{"compound": "RuB2", "space_group": "Pmmn", "method": "r2SCAN+rVV10", "formation enthalpy [eV/atom]": -0.3}
{"compound": "scandium gallium oxide Sc5Ga3O12", "space_group": "Ia-3d, cubic", "method": "r²SCAN", "formation enthalpy [eV/atom]": -3.1}
{"compound": "NaAu4Zn2", "space_group": "I4/mmm", "method": "GGA-PBE", "formation enthalpy [eV/atom]": -0.3}
{"compound": "rutile-type ZrO2", "space_group": "P42/mnm", "method": "rev-vdW-DF2", "formation enthalpy [eV/atom]": -3.6, "observed": "ZrO2 (phase not stated): formation enthalpy = -260 kcal/mol"}
{"compound": "Li2HgIn2 intermetallic", "space_group": "I4/mmm, tetragonal", "method": "r2SCAN+rVV10", "formation enthalpy [eV/atom]": -0.3}
{"compound": "barium nickel hydride Ba2NiH6", "space_group": "Fm-3m, cubic", "method": "LDA", "formation enthalpy [eV/atom]": -0.6}
{"compound": "fluorite-type platinum dialuminide", "space_group": "Fm-3m, cubic", "method": "r2SCAN+rVV10", "formation enthalpy [eV/atom]": -0.9, "observed": "formation enthalpy = -252 kJ/mol (quoted from the de Boer and Pretorius compilations)"}
{"compound": "Ge5PbTe6", "space_group": "P3m1, trigonal", "method": "r2SCAN+rVV10", "formation enthalpy [eV/atom]": -0.1}
{"compound": "BBeC3N3", "space_group": "R3m, rhombohedral", "method": "r²SCAN", "formation enthalpy [eV/atom]": -0.1}
{"compound": "ytterbium bismuth antimonide YbBiSb", "space_group": "Cmcm, orthorhombic", "method": "GGA-PBE", "formation enthalpy [eV/atom]": -0.6}
{"compound": "brannerite-type zinc metavanadate", "space_group": "C2/m, monoclinic", "method": "r²SCAN", "formation enthalpy [eV/atom]": -2.3}
{"compound": "Dy2CoAs2", "space_group": "P63/mmc", "system": "no spin", "method": "r²SCAN", "formation enthalpy [eV/atom]": -1.2}